Computed values

Task: estimate the MACE-MPA-0 (machine-learned potential) result for tetragonal ordered Zn0.5Mg0.5O in P4/nmm.
Answer: atomic volume 15 A^3/atom

Task: estimate the DFT (PBE) result for tetragonal ordered GaAs0.5Sb0.5 in P-4m2 (P = 3 GPa).
Answer: atomic volume 21 A^3/atom

Task: estimate the PET-OMat-S (machine-learned potential) result for orthorhombic Bi3GaIn3Sb in Pmm2 (-1% [100] uniaxial strain).
Answer: atomic volume 30 A^3/atom

Q: What does vdW-DF2 give for O3-type sodium cobalt oxide?
A: The atomic volume is 10 A^3/atom.

Task: estimate the rev-vdW-DF2 result for rhombohedral BrFNi in R3m.
Answer: atomic volume 17 A^3/atom

Task: estimate the PET-OMat-S (machine-learned potential) result for tetragonal ZrNb2N3 (zirconium niobium nitride) in P4/mmm.
Answer: atomic volume 11 A^3/atom

Q: What does DFT (PBE) give for monoclinic ordered Sc0.75Ga0.25N in C2/m?
A: The atomic volume is 11 A^3/atom.

Task: estimate the PBE+U result for orthorhombic Ag2CoFeF7 (silver cobalt iron fluoride) in Ima2.
Answer: atomic volume 14 A^3/atom

Task: estimate the PET-OMat-S (machine-learned potential) result for CdZnO2 in R3m (at 2 GPa).
Answer: atomic volume 14 A^3/atom

Q: What does PBE+D3(BJ) give for 1T-hafnium(IV) selenide in P-3m1?
A: The atomic volume is 24 A^3/atom.

Q: What does PET-MAD-S 1.6 (machine-learned potential) give for cubic sodium hydride in Fm-3m?
A: The atomic volume is 14 A^3/atom.
In the lab, NaH (Fm-3m) shows a volume of 14.53 Å³/atom (diffraction).

Q: What does DFT (PBEsol) give for α′-NaO5V2?
A: The atomic volume is 12 A^3/atom.
When NaO5V2 (Pmmn) is measured, the volume is 12.12 Å³/atom (diffraction).

Q: What does Stillinger-Weber (force field) give for trigonal Hg4SSeTe2 in P3m1?
A: The atomic volume is 30 A^3/atom.

Task: estimate the DFT (PBE) result for hexagonal manganese bismuthide in P63/mmc (-2.25% (11-20) biaxial strain).
Answer: atomic volume 23 A^3/atom

Q: What does PET-OMat-S+D3(BJ) (machine-learned potential) give for orthorhombic ordered Mg0.25Zn0.75O in Pmm2 (-1.6% [100] uniaxial strain)?
A: The atomic volume is 12 A^3/atom.

Q: What does DFT (PBEsol) give for rhombohedral C7Si6Sn in R3m (-2.25% [0001] uniaxial strain)?
A: The atomic volume is 11 A^3/atom.

Q: What does r2SCAN meta-GGA give for rhombohedral LiNbSe3 (lithium niobium selenide) in R-3c?
A: The atomic volume is 23 A^3/atom.

Q: What does PET-OMAD-S (machine-learned potential) give for monoclinic C5GeSi6 in Cm (P = 4 GPa)?
A: The atomic volume is 11 A^3/atom.

Q: What does DFT (PBE) give for tetragonal tungstia in P-421m?
A: The atomic volume is 14 A^3/atom.
Measurements on WO3 (P21/c) find a volume of 13.22 Å³/atom (diffraction).

Task: estimate the DFT (PBE) result for tetragonal AsCs2I6Li in P4/mmm (+3% (001) biaxial strain).
Answer: atomic volume 45 A^3/atom

Task: estimate the r2SCAN meta-GGA result for Cs2SiCl2F4 in I4/mmm (+1% biaxial strain in the (110) plane).
Answer: atomic volume 23 A^3/atom

Task: estimate the DFT-LDA result for α-dibismuth triselenide.
Answer: atomic volume 27 A^3/atom
Experimentally, Bi2Se3 (R-3m) has a volume of 28.38 Å³/atom (diffraction).

Task: estimate the DFT (PBE) result for PdFe in Pm-3m (remark: not the ground state).
Answer: atomic volume 14 A^3/atom

Q: What does DFT (PBE) give for monoclinic MgZn2O3 (magnesium zinc oxide) in Cm (-1% [010] uniaxial strain)?
A: The atomic volume is 12 A^3/atom.

Task: estimate the DFT (PBE) result for ZrTi2 in P6/mmm (+1.5% biaxial strain in the (0001) plane).
Answer: atomic volume 20 A^3/atom

Q: What does PBE+D3(BJ) give for hexagonal GaHgSeTe in P-6m2?
A: The atomic volume is 27 A^3/atom.

Q: What does GFN1-xTB (tight binding) give for trigonal ordered Si0.5Ge0.5 in P3m1 (P = 3 GPa)?
A: The atomic volume is 22 A^3/atom.

Q: What does PET-OMat-S (machine-learned potential) give for orthorhombic HfTiFe2H2 (hafnium titanium iron hydride) in Amm2 (-1.6% (001) biaxial strain)?
A: The atomic volume is 10 A^3/atom.

Q: What does r²SCAN+D3(BJ)-ATM give for spinel CdS4Y2 in Fd-3m?
A: The atomic volume is 25 A^3/atom.

Q: What does PET-OMat-S (machine-learned potential) give for hexagonal tungsten mononitride in P63/mmc (-3% (0001) biaxial strain)?
A: The atomic volume is 10 A^3/atom.
Experimentally, unstrained WN (P-6m2) has a volume of 10.23 Å³/atom (diffraction).

Q: What does r2SCAN meta-GGA give for epsilon-FeSi in P213?
A: The atomic volume is 11 A^3/atom.

Q: What does MEAM (force field) give for monoclinic intermetallic PtNi5 in P2/m?
A: The atomic volume is 12 A^3/atom.